DFT results

compound & space group & system & functional & remark & volume [A^3/atom] & experiment \\
\hline
Fe1 I6 Sr2 & No. 225 & P = 2 GPa & LDA & - & 30.0 & - \\
CuZn2GaSe4 & R3m & +1% biaxial strain in the (0001) plane & r²SCAN & - & 23.0 & - \\
Nb1 O5 Ta1 & No. 31 & +1.6% (001) biaxial strain & PET-MAD-S 1.6 (machine-learned potential) & - & 14.2 & - \\
Ca1 Hg1 P1 & No. 189 & - & MACE-MPA-0 (machine-learned potential) & - & 23.4 & - \\
Pd4 Se1 & No. 114 & -1% (001) biaxial strain & GGA-PBEsol & - & 15.3 & - \\
CuAlSb2P2 & C2 & - & GGA-PBEsol & - & 20.8 & - \\
MnNBr & P-6m2 & - & rVV10 & not the ground state & 18.8 & - \\
Ge3 La2 Ni4 Zn3 & No. 191 & -1.2% (0001) biaxial strain & SevenNet-0 (machine-learned potential) & - & 16.8 & - \\
Na1 Nb1 S1 Se1 & No. 187 & -0.75% [0001] uniaxial strain & LDA & - & 18.0 & - \\
InAlO3 & P63/mmc & at 3 GPa & PET-OMAD-S+D3(BJ) (machine-learned potential) & - & 10.6 & - \\
Nb1 S1 Se1 & No. 187 & -3% [0001] uniaxial strain & GFN1-xTB (tight binding) & - & 16.1 & - \\
wurtzite cadmium selenide & - & - & r²SCAN & - & 28.9 & volume = 28.05 Å³/atom (diffraction) \\